crystal, symmetry, functional, formation energy [eV per atom], experiment
rhombohedral Be2SiO4, No. 148, DFT (r2SCAN), -3.01, "formation enthalpy -3.1731 eV/atom (phenakite, 298 K)"
orthorhombic Ag2ZnSnTe2S2, No. 42, r²SCAN+rVV10, -0.30, -
Hf4TiC5, I4/m, DFT (r2SCAN), -1.03, -
orthorhombic HgCdSe2, No. 31, r²SCAN+rVV10, -0.47, -
hexagonal PdAu15, No. 187, DFT (r2SCAN), -0.01, -
trigonal BaSnTeO6, No. 149, DFT (r2SCAN), -1.96, -
cubic BaSrMgTeO6, No. 216, DFT (r2SCAN), -2.52, -
zincospiroffite (Zn2Te3O8), -, DFT (r2SCAN), -1.28, "formation enthalpy -1722 kJ/mol (powder, 298.15 K, acid-solution calorimetry in 5 N HCl)"